Simulation summary

Y2Sc3N5 (C2/m), -0.75% biaxial strain in the (001) plane
functional: PBEsol
average volume per atom: 12.3 Å3/atom

open-framework Si (Si24) (Cmcm, no. 63), [010] axis strained uniaxially by -3.6%
functional: Tersoff (force field)
average volume per atom: 21.7 Å3/atom
experiment: unstrained Si (Fd-3m): volume 20.02 Å³/atom (300 K, diffraction)

ReMnPt4Ga2 (R-3m)
functional: PET-OMat-S (machine-learned potential)
average volume per atom: 15.4 Å3/atom

W₅Mo₂N₇ (P-6m2, no. 187), external pressure of 2 GPa
functional: r²SCAN
average volume per atom: 10.2 Å3/atom

Ag₃In₃Sn₂ (Pmm2, no. 25)
functional: PBEsol
average volume per atom: 22.4 Å3/atom

GeBi2Se2Te2 (Imm2)
functional: PBE
average volume per atom: 32.6 Å3/atom

W₂SSe₃ (P3m1, no. 156), [1-100] axis strained uniaxially by -0.75%
functional: r2SCAN+D3(BJ)
average volume per atom: 19.7 Å3/atom

CaLa₂HfZn₄ (R-3m, no. 166), [0001] axis strained uniaxially by +2%
functional: PBE
average volume per atom: 23.8 Å3/atom

scheelite-type YVO₄
functional: PET-OMAD-S (machine-learned potential)
average volume per atom: 11.6 Å3/atom
experiment: YVO4 (I41/amd): volume 13.28 Å³/atom (diffraction)

ZrNbGe₄ (F222, no. 22)
functional: r²SCAN
average volume per atom: 17.1 Å3/atom

W2C (P-31m)
functional: optB86b-vdW
average volume per atom: 12.5 Å3/atom

B1 PbTe
functional: LDA
average volume per atom: 32.2 Å3/atom
experiment: volume 33.60 Å³/atom (diffraction)

HfTi₂ (C2/m, no. 12), [001] axis strained uniaxially by +2.4%
functional: r²SCAN
average volume per atom: 19.2 Å3/atom

LiHP₂O₆ (R32, no. 155)
functional: PBE+D3(BJ)
average volume per atom: 6.8 Å3/atom

cubic perovskite LaAlO₃, [111] axis strained uniaxially by -4.5%
functional: PBE
average volume per atom: 10.8 Å3/atom
experiment: unstrained LaAlO3 (Pm-3m): volume 11.11 Å³/atom (diffraction)

LiYCu₄ (F-43m, no. 216), [110] axis strained uniaxially by -2.25%
functional: PBEsol
average volume per atom: 14.6 Å3/atom

Pb4SnSe5 (I4/mmm), +3% biaxial strain in the (001) plane
functional: PET-OMat-S (machine-learned potential)
average volume per atom: 31.2 Å3/atom

SiGe₃ (P-4m2, no. 115), under biaxial strain of -3% in the (001) plane
functional: PET-MAD-S 1.6 (machine-learned potential)
average volume per atom: 21.4 Å3/atom

PtNiSi₂ (Pmn2₁, no. 31), under biaxial strain of +1.5% in the (010) plane
functional: MACE-MPA-0 (machine-learned potential)
average volume per atom: 14.0 Å3/atom

ZrI₄ (P-43m, no. 215)
functional: rev-vdW-DF2
average volume per atom: 46.4 Å3/atom

Hf₂NbTiO₈ (Pmm2, no. 25)
functional: LDA
average volume per atom: 10.1 Å3/atom

rutile GeO₂ (P4₂/mnm, no. 136), [100] axis strained uniaxially by -0.8%
functional: PBEsol
average volume per atom: 9.4 Å3/atom
experiment: unstrained GeO2 (P42/mnm): volume 9.22 Å³/atom (diffraction)

ScBN₂ (Cm, no. 8)
functional: PBE
average volume per atom: 10.4 Å3/atom

WAl (Cmmm, no. 65)
functional: LDA
average volume per atom: 14.8 Å3/atom

Ge4SSe3 (Pm), +3.6% uniaxial strain along [100]
functional: LDA
average volume per atom: 21.1 Å3/atom

ZnSiO₃ (R32, no. 155), [11-20] axis strained uniaxially by +1.5%
functional: MACE-MPA-0 (machine-learned potential)
average volume per atom: 9.2 Å3/atom
experiment: unstrained ZnSiO3 (C2/c): volume 11.05 Å³/atom (diffraction)

CoPtCu₆ (P-6m2, no. 187), under biaxial strain of +1.5% in the (0001) plane
functional: MACE-MPA-0 (machine-learned potential)
average volume per atom: 12.7 Å3/atom

LaNi₂Si (R-3m, no. 166)
functional: PBEsol
average volume per atom: 16.9 Å3/atom
experiment: volume 17.63 Å³/atom (293 K, diffraction)

Sn3PtS8 (R-3m), +0.8% biaxial strain in the (0001) plane
functional: PBE
average volume per atom: 24.0 Å3/atom

Bh CoPt (P-6m2), at 2 GPa
functional: PET-OMat-S (machine-learned potential)
average volume per atom: 13.4 Å3/atom
experiment: CoPt (P4/mmm) at ambient pressure: volume 13.34 Å³/atom (diffraction)

InBAsSb (R3m)
functional: r2SCAN+D3(BJ)
average volume per atom: 21.3 Å3/atom

GeSi₅ (P3m1, no. 156)
functional: SevenNet-0 (machine-learned potential)
average volume per atom: 20.9 Å3/atom